Computed values

r2SCAN predicts that Ca₂MgScAlSiS₈ in P2₁/m, No. 11 has a ΔE_f of -1.76 eV atom⁻¹.
RPBE gives Al₂BiSb in I-42d, No. 122 a RPBE adsorption energy of N of 0.70 eV.
r2SCAN gives Mg₅CdO₆ in C2/m, No. 12 a bulk modulus of 161 GPa.
r2SCAN gives the (0001) surface plane of LiCrTe₂ in P-3m1, No. 164 a valence band maximum below the vacuum level of 3.15 eV.
r²SCAN+rVV10 gives Li₃IrPd₄Cd₄In₄ in Fm-3m, No. 225 a net magnetic moment μ of 0.00 μ_B/atom.
r2SCAN predicts that the (101) surface of Al3GeP2 in I-4m2 (remark: perhaps lowered by a distortion) has a surface energy σ of 0.89 J m⁻².
r²SCAN+rVV10 predicts that Tl₁₁AgSr₁₂Br₂₄Cl₁₂ in Imm2, No. 44 has a theoretical density of 4.84 g cm⁻³, an energy above the lowest-energy combination of other phases of 66 meV per atom and an energy of cohesion of 3.66 eV atom⁻¹.
r2SCAN gives K2Ti2O5 in Pbam (element: O) a mean screening shift of the O 1s core level of 1.29 eV.
r2SCAN predicts that the (112) surface of K2Zn3Se4 in Ibam has a surface energy σ of 0.31 J m⁻².
r²SCAN+rVV10 predicts that Ag₂TiNbSe₄ in Cm, No. 8 has a theoretical density of 6.67 g cm⁻³, an energy above the lowest-energy combination of other phases of 109 meV per atom, an energy of cohesion of 4.36 eV atom⁻¹ and a density of states at the Fermi energy of 0.14 per eV per atom.
r2SCAN gives Ba5Sr2O5(O2)2 in I4/mmm a V/N of 18.6 A^3/atom.
r²SCAN+rVV10 gives AlBPN in R3m, No. 160 a ΔE_f of -0.90 eV atom⁻¹.
r²SCANh gives PbCu₁₂Zn₆Ge₅S₂₄ in C2, No. 5 a calculated energy gap including spin-orbit interaction of 1.03 eV, a theoretical density of 4.57 g cm⁻³ and an energy above the lowest-energy combination of other phases of 18 meV per atom.
r²SCAN+rVV10 predicts that Ta4SeS in P4mm has a shear elastic modulus of 60 GPa and an elastic modulus (E) of 148 GPa.
DD-r²SCANH with spin-orbit coupling gives CuBe₂GaSe₄ in I-42m, No. 121 an offset of the lowest direct gap above the band gap computed with DD-r²SCANH of 0.10 eV.
r2SCAN gives SrIrO₃ in Pnma, No. 62 (non-spin-polarized) a calculated band-gap energy of 0.00 eV. Experimentally, SrIrO3 (Pnma) has a band gap of 0 eV (a metal, no gap).
r2SCAN gives Y₂Ni₃Ga in P6₃/mmc, No. 194 a net magnetic moment μ of 0.00 μ_B/atom.
the study of a defect (r²SCAN, against HSE06's band edges) predicts that Sn_Sb in GaSb₃O₆ in P-1, No. 2 has a ΔH_f of the defect at E_F = E_VBM + E_g/2 in its most favorable growth limit of 1.06 eV.
DD-r²SCANH with spin-orbit coupling predicts that CdZn₃S₄ in I-42m, No. 121 has a calculated band-gap energy of 3.46 eV. Measurements on Cd0.25Zn0.75S (alloy, P63mc) find a band gap of 3.2 eV (film, optical absorption).
a learned potential, on a structure that the potential relaxed and DFT didn't predicts that Pt₃Sn in P6₃/mmc, No. 194 has a MLIP-relaxed volume (no DFT relaxation) of 15.91 A^3/atom, an E_f (MLIP energy and geometry, not DFT-relaxed) of -0.367 eV atom⁻¹ and a MLP-predicted formation energy with respect to competing phases for a structure relaxed by the MLP only, without DFT of 48 meV per atom. As measured, Pt3Sn (Pm-3m) has a volume of 16.00 Å³/atom (diffraction) and a formation enthalpy of -200 kJ/mol, or -0.52 eV per atom (give or take 0.022, at 298 K, by direct calorimetry).
HSE06 predicts that Cs12Ag5CuGeTa5Te5S19 in P1 has a calculated band-gap energy of 1.20 eV.
r2SCAN gives the (013) surface of Sc3CoSb2 in Pnma a work function φ of 3.74 eV.
r2SCAN gives CuScTi₂S₆ in Cm, No. 8 a ΔE_f of -1.48 eV atom⁻¹.
r²SCAN+rVV10 predicts that LuSbSe3 in C2/c has a theoretical density of 6.10 g cm⁻³, an energy above the lowest-energy combination of other phases of 20 meV per atom and an energy of cohesion of 4.27 eV atom⁻¹.